Calculated properties

formula	symmetry	system	theory	remark	result	experiment
BaSrHf2O6	Fm-3m	-	rev-vdW-DF2	doubtful: it includes the strain energy of another functional's geometry	energy per atom referenced to the P4/mmm-ordered phase with 33% unlike pairs 4.316 meV atom⁻¹	-
HfZr2TiO8	Cmm2, orthorhombic	under biaxial strain of -4.5% in the (001) plane	PBEsol	doubtful	me* 1.39 m_0	-
MgZnO2	P3m1, trigonal	under uniaxial strain of -2% in the [0001] direction	PET-OMat-S (machine-learned potential)	-	V/N 12.2 Å^3/atom	-
KSnAs	P63mc, hexagonal	-	PBEsol	-	Voigt–Reuss–Hill shear modulus 16.81 GPa; isotropic Young's modulus in the Voigt–Reuss–Hill (VRH) scheme 41.86 GPa; elastic stiffness coefficient c11 56.16 GPa; elastic stiffness coefficient c12 17.91 GPa; elastic stiffness coefficient c13 15.69 GPa	-
Cr2MnAs3	P-3m1	-	PBEsol	-	a-axis length 3.591 Å; lattice constant c 16.36 Å; density 6.974 g/cm3; ⟨dNN⟩ 2.477 Å	-
FeCoSi4	Fd-3m, cubic	-	MACE-MPA-0 (machine-learned potential)	-	bulk modulus 164 GPa	-
rock-salt zirconium monosulfide	Fm-3m, cubic	-	PET-OMAD-S (machine-learned potential)	-	bulk modulus 135 GPa	-
NbSnS2Se2	P2/m	-2.4% biaxial strain in the (100) plane	PBE+D3(BJ)	-	first-shell Sn bond distance (max.) 2.714 Å; εzz (z normal to the (100) plane) 1.718 %	-
Ni3Sn4	C2/m, monoclinic	-	PBE	-	V/N 18.8 Å^3/atom	volume 17.86 Å³/atom (diffraction)
Ti2MoN3	P-3m1, trigonal	P = 5 GPa	PBE	-	average DOS within approximately ±0.2 eV of the Fermi level 0.496 states/eV per atom	-
CrVO4 (chromium vanadate)	Cmmm, orthorhombic	-	PBE	-	average DOS within approximately ±0.2 eV of the Fermi level 0.359 states/eV per atom; DOS spin polarization near EF 98.10 %; highest spin moment of any atom 2.311 μ_B	CrVO4 (CrVO4 type, Cmcm): ordered moment 2.1 μB (for Cr, neutron diffraction)
RuMoGeSi3	P4mm, tetragonal	-	LDA	-	E_form -0.35 eV per atom	-